{"formula": "33R-SiC", "case": "+1.6% uniaxial strain along [0001]", "xc": "DFT (r2SCAN)", "hole conductivity effective mass (directional harmonic mean) [m₀]": 0.674, "total energy per atom referenced to zero strain [meV atom⁻¹]": 4.574, "tension-positive uniaxial stress [GPa]": 8.780, "experiment": "unstrained SiC (α, P63mc): hole mass = 1 m_e (weighted average)"}
{"formula": "monoclinic BeCd2HgS4", "sg": "#6", "xc": "SCAN", "hole conductivity effective mass (directional harmonic mean) [m₀]": 0.374}
{"formula": "monoclinic Ti3GeO8", "sg": "#8", "case": "+3% biaxial strain in the (100) plane, other dimensions held", "xc": "GFN1-xTB (tight binding)", "remark": "doubtful: it relaxed to a cell whose proportions differ from the given one's by over 8%", "hole conductivity effective mass (directional harmonic mean) [m₀]": 1.076, "total energy per atom referenced to zero strain [meV atom⁻¹]": 16.98, "average in-plane normal stress (+ tensile, − compressive) [GPa]": 8.121}
{"formula": "cubic PbCaHfSnO6", "sg": "#216", "xc": "LAK", "remark": "doubtful", "hole conductivity effective mass (directional harmonic mean) [m₀]": 1.436}
{"formula": "orthorhombic GaAlS3", "sg": "#31", "xc": "DFT-PBE", "hole conductivity effective mass (directional harmonic mean) [m₀]": 1.248}
{"formula": "trigonal Mg2Cd4Se3Te3", "sg": "#156", "xc": "DFT-PBEsol", "hole conductivity effective mass (directional harmonic mean) [m₀]": 0.235}
{"formula": "beta-quartz SiO2", "case": "-0.8% biaxial strain in the (10-10) plane", "xc": "DFT-PBE", "remark": "doubtful", "hole conductivity effective mass (directional harmonic mean) [m₀]": 2.529}
{"formula": "hexagonal ordered Sn0.5Si0.5C", "sg": "#186", "case": "+4.5% shear strain between [1-100] and [0001]", "xc": "revPBE", "hole conductivity effective mass (directional harmonic mean) [m₀]": 0.517}
{"formula": "trigonal ordered Al0.25Ga0.75N", "sg": "#156", "case": "-0.75% uniaxial strain along [11-20]", "xc": "AM05", "hole conductivity effective mass (directional harmonic mean) [m₀]": 0.509, "total energy per atom referenced to zero strain [meV atom⁻¹]": 0.563, "tension-positive uniaxial stress [GPa]": -2.179}
{"formula": "Ga6AsN5", "sg": "P31m", "case": "+0.8% biaxial strain in the (0001) plane", "xc": "DFT-PBE", "hole conductivity effective mass (directional harmonic mean) [m₀]": 0.293, "total energy per atom referenced to zero strain [meV atom⁻¹]": 1.612, "average in-plane normal stress (+ tensile, − compressive) [GPa]": 2.430}
{"formula": "orthorhombic BaPbTi2O6", "sg": "#38", "xc": "DFT (r2SCAN)", "remark": "doubtful", "hole conductivity effective mass (directional harmonic mean) [m₀]": 1.286}
{"formula": "BaSrTi2O6", "sg": "Fm-3m", "xc": "DFT-PBEsol", "remark": "doubtful", "hole conductivity effective mass (directional harmonic mean) [m₀]": 1.126}
{"formula": "trigonal LaSbIn2O6", "sg": "#164", "xc": "WC", "hole conductivity effective mass (directional harmonic mean) [m₀]": 1.605}
{"formula": "BiSi2TaO8", "sg": "I-4m2", "xc": "DFT (r2SCAN)", "hole conductivity effective mass (directional harmonic mean) [m₀]": 0.594}
{"formula": "cubic perovskite YAlO3", "sg": "#221", "xc": "MS2", "hole conductivity effective mass (directional harmonic mean) [m₀]": 0.740}
{"formula": "TiSi3O8", "sg": "P3", "xc": "DFT-PBE", "remark": "doubtful", "hole conductivity effective mass (directional harmonic mean) [m₀]": 1.981}
{"formula": "Hf3ZrS7Se", "sg": "Cm", "case": "+1.2% uniaxial strain along [010]", "xc": "PBE+D3(BJ)", "hole conductivity effective mass (directional harmonic mean) [m₀]": 0.395, "total energy per atom referenced to zero strain [meV atom⁻¹]": 1.227, "tension-positive uniaxial stress [GPa]": 1.557}
{"formula": "antifluorite Mg2Ge", "sg": "#225", "case": "at 1 GPa", "xc": "DFT (r2SCAN)", "hole conductivity effective mass (directional harmonic mean) [m₀]": 0.207, "melting point [K]": 1486, "experiment": "Mg2Ge (Fm-3m) at ambient pressure: hole mass = 0.31 m_e (quoted in a review), melting point = 1105 °C"}
{"formula": "luzonite Ga0.75Al0.25As", "sg": "#215", "xc": "DFT (r2SCAN)", "hole conductivity effective mass (directional harmonic mean) [m₀]": 0.159}
{"formula": "orthorhombic Ba3HfSn2O9", "sg": "#65", "xc": "PBEsol+U", "remark": "doubtful", "hole conductivity effective mass (directional harmonic mean) [m₀]": 1.078}
{"formula": "cubic Ag2SnCl6", "sg": "#225", "xc": "DFT-PBEsol", "hole conductivity effective mass (directional harmonic mean) [m₀]": 1.221}
{"formula": "monoclinic ordered Ge0.25Sn0.75S1.25Se0.75", "sg": "#6", "xc": "optB88-vdW", "hole conductivity effective mass (directional harmonic mean) [m₀]": 0.667}
{"formula": "trigonal ordered WSe1.5Te0.5", "sg": "#156", "case": "+1% biaxial strain in the (0001) plane, other dimensions held", "xc": "optB88-vdW", "hole conductivity effective mass (directional harmonic mean) [m₀]": 0.984, "total energy per atom referenced to zero strain [meV atom⁻¹]": 2.754, "average in-plane normal stress (+ tensile, − compressive) [GPa]": 1.906}
{"formula": "CsRbLi4Cl6", "sg": "C2/m", "xc": "DFT-PBE", "hole conductivity effective mass (directional harmonic mean) [m₀]": 1.249}
{"formula": "tetragonal BaPbZr2O6", "sg": "#107", "xc": "DFT-PBEsol", "remark": "doubtful", "hole conductivity effective mass (directional harmonic mean) [m₀]": 1.108}
{"formula": "orthorhombic AlB4N5", "sg": "#42", "xc": "DFT (LDA)", "remark": "doubtful", "hole conductivity effective mass (directional harmonic mean) [m₀]": 2.692}
{"formula": "tetragonal CdLaScO4", "sg": "#107", "xc": "DFT-PBE", "hole conductivity effective mass (directional harmonic mean) [m₀]": 1.134}
{"formula": "trigonal ordered ZnS0.25Se0.5Te0.25", "sg": "#156", "case": "+2.4% biaxial strain in the (0001) plane, other dimensions held", "xc": "GLLB-SC", "hole conductivity effective mass (directional harmonic mean) [m₀]": 0.303}
{"formula": "SnPt2S2Te3Se", "case": "sheet, +2.4% uniaxial strain along a shortest lattice vector", "xc": "r²SCAN+rVV10", "remark": "doubtful", "hole conductivity effective mass (directional harmonic mean) [m₀]": 0.584}
{"formula": "orthorhombic ordered AlP0.25As0.5Sb0.25", "sg": "#38", "xc": "PBE+D3(BJ)", "hole conductivity effective mass (directional harmonic mean) [m₀]": 0.240}
{"formula": "rhombohedral LiGaSn2O6", "sg": "#146", "xc": "revPBE+D3(BJ)", "hole conductivity effective mass (directional harmonic mean) [m₀]": 2.066}
{"formula": "open-framework Si (Si24)", "case": "at 6 GPa", "xc": "DFT-PBE", "hole conductivity effective mass (directional harmonic mean) [m₀]": 0.301, "experiment": "Si (Fd-3m) at ambient pressure: hole mass = 0.49 m_e (300 K)"}